First-principles data

compound & space group & case & observed & method & remark & result \\
\hline
Sc2GaB2 & P4/mbm & - & - & DFT-r2SCAN & - & ρ 4.54 g/cm^3; decomposition energy (negative if stable) 221 meV atom⁻¹; atomisation energy per atom 5.25 eV/atom; electronic DOS g(EF) 0.35 per eV per atom \\
Ba3Mo2O5Cl2 & I4/mmm & - & - & DFT-HSE06 & - & computed minimum direct band gap 2.63 eV; ρ 5.87 g/cm^3; decomposition energy (negative if stable) 143 meV atom⁻¹ \\
ZnPdGa2Te5 & P2_1/m & - & - & r2SCAN+rVV10 & - & cell volume per atom 28.5 Å³/atom \\
MoO2 & I4_1/amd & - & MoO2 (P21/c): volume 10.83 Å³/atom (diffraction) & r2SCAN+U & - & cell volume per atom 12.9 Å³/atom \\
In3SbS4 & Pnma & - & - & DFT-r2SCAN & - & formation enthalpy -0.64 eV/atom \\
AgInI4 & I-4 & - & - & DFT-r2SCAN & - & bulk modulus 7 GPa \\
Ti2VMoTe5 & P2_1/m & - & - & r2SCAN+rVV10 & the magnetic order is undecided & maximum local moment m_max 2.39 μ_B; magnetisation μ0M 0.03 T; magnitude of the spin polarization at the Fermi level 31 %; energy of the lowest non-ferromagnetic order relative to the ferromagnetic state -3 meV per magnetic atom \\
Y2RuO5 & P21/c & - & - & DFT-r2SCAN & - & ρ 5.95 g/cm^3; decomposition energy (negative if stable) 63 meV atom⁻¹; atomisation energy per atom 6.44 eV/atom \\
MnCoNi3Be2Si & P4/nmm & - & - & DFT-r2SCAN & - & bulk modulus 191 GPa \\
Ag2Ta2Se5 & P21/m & - & - & r2SCAN+rVV10 & - & formation enthalpy -0.58 eV/atom \\
Sr2TiSiO6 & P-1 & no spin & - & DFT-r2SCAN & - & cell volume per atom 13.0 Å³/atom \\
Ir3O5 & P2_1/c & - & - & DFT-r2SCAN & - & cell volume per atom 10.9 Å³/atom \\
CaCoH3 & Pm-3m & - & - & DFT-r2SCAN & - & modulus of rigidity (G) 69 GPa; E 166 GPa \\
Na2SnIrO6 & P2_1/c & - & - & DFT-r2SCAN & - & bulk modulus 142 GPa \\
BeB2O4 & Pc & (012) surface & - & DFT-r2SCAN & - & E_surf 1.38 J/m2 \\
RbTlFeCrVO5(PO4) & C2/m & - & - & r2SCAN+U & - & cell volume per atom 15.5 Å³/atom \\
Mn2Fe3Ge & P63/mmc & (11-22) surface & - & DFT-r2SCAN & - & work function φ 4.04 eV \\
ZnTa2N4 & Pmn2_1 & - & - & DFT-r2SCAN & - & ρ 9.82 g/cm^3; atomisation energy per atom 6.16 eV/atom \\
Cs3Bi2Cu3S6 & P21/c & - & - & r2SCANh & - & computed bandgap energy 1.31 eV \\
Hg2PoTe & Pbam & (001) surface plane & - & r2SCAN+rVV10 & - & E_surf 0.25 J/m2 \\
Ba2MoO4 & I4/mmm & - & - & the RPA on formation and cohesion (on r2SCAN's orbitals) & - & cohesive energy in the random-phase approximation 5.48 eV/atom; RPA energy of formation ΔEf -2.66 eV/atom \\
HgZnSn2Sb4 & I-4 & temperature: 300 & - & Boltzmann equation in PET-MAD, on a structure that the potential relaxed and DFT didn't & without scattering by electrons & orientationally averaged κph at T = 300 K from the BTE with MLIP force constants 3.34 W/(m K); MLIP-BTE lattice thermal conductivity κL in the best-conducting direction at 300 K 3.43 W/(m K); lowest principal lattice thermal conductivity (LTC) at 300 K from a phonon BTE calculation with a machine learning potential (MLP) 3.16 W/(m K); anisotropy factor κ_lat(max)/κ_lat(min) at T = 300 K from the BTE with MLIP force constants 1.09; average lattice thermal conductivity without isotope scattering at 300 K from the Boltzmann transport equation with a machine-learned interatomic potential 3.37 W/(m K); a-axis lattice thermal conductivity at 300 K (BTE, machine-learned potential) 3.43 W/(m K) \\
TiTaN3 & Ibca & - & - & DFT-r2SCAN & - & total magnetic moment per atom 0.00 μB/atom \\
Ca2Sb2O7 & P3_121 & - & - & DFT-r2SCAN & - & ρ 5.19 g/cm^3; decomposition energy (negative if stable) 5 meV atom⁻¹; atomisation energy per atom 5.00 eV/atom \\